Simulation summary

| Formula | Symmetry | observed | Theory | Remark | Computed E_g [eV] |
|---|---|---|---|---|---|
| ZnCu₂SiS₄ | Pmn2₁, #31 | band gap 2.97 eV (wurtz-stannite, 300 K, indirect) | r2SCANh | - | 2.5 |
| La₆UO₁₂ (lanthanum uranium oxide) | R-3, #148 | - | HSE06 | - | 3.7 |
| Gd₃GaO₆ (gadolinium gallium oxide) | Cmc2₁, #36 | - | HSE06 | - | 5.3 |
| Ca3SeO6 | R-3 | - | HSE06 | - | 5.0 |
| InCdAsS | R3m, #160 | - | HSE06 | - | 0.9 |
| Ba₂MgO₃ (barium magnesium oxide) | C2/c, #15 | - | HSE06 | - | 5.1 |
| Al₂GeTe | I-42d, #122 | - | HSE06 | - | 1.6 |
| ZnGaPS | R3m | - | HSE06 | - | 2.8 |
| Ir₂SbO₆ | C2/m, #12 | - | HSE06 | - | 1.1 |
| MgZn11Mo12O48 | C2 | - | r2SCANh | - | 3.4 |
| LiGe2VO6 | P21/c | - | r2SCAN+U | - | 1.8 |
| Zr₂SiAsPo₂ | P-4m2, #115 | - | r2SCAN | - | 0.0 |
| SrNd₂Se₄ (strontium neodymium selenide) | I-42d, #122 | - | r2SCAN+rVV10 | 4f levels left out | 2.1 |
| osarsite (OsAsS) | P2₁/c, #14 | band gap 1.3 eV (powder, 300 K, optical) | r2SCAN+rVV10 | - | 1.3 |
| Mg31RuC48 | Cm | - | r2SCAN | - | 1.1 |
| BaInBi intermetallic | Pnma, #62 | - | HSE06 with spin-orbit coupling | - | 0.0 |
| GaBaSiH | P3m1, #156 | - | HSE06 | - | 1.0 |
| MgCdZn₂S₄ (magnesium cadmium zinc sulfide) | I-42m, #121 | - | G0W0 with spin-orbit coupling | - | 3.7 |
| TiNF | Pmmn, #59 | - | DD-r2SCANH | - | 1.8 |
| Al31BSb16P16 | C2 | - | HSEsol | - | 1.7 |
| Ba₂Ag₂Se₃ (barium silver selenide) | R-3m, #166 | - | HSE06 | - | 2.1 |
| InAsS | P2₁/m, #11 | - | HSE06 | - | 0.0 |
| La₃Nd₂Sn₄ intermetallic | P2₁/c, #14 | - | r2SCAN+rVV10 | 4f levels left out | 0.0 |
| HfTeSe | P3m1 | - | r2SCAN+rVV10 | - | 0.0 |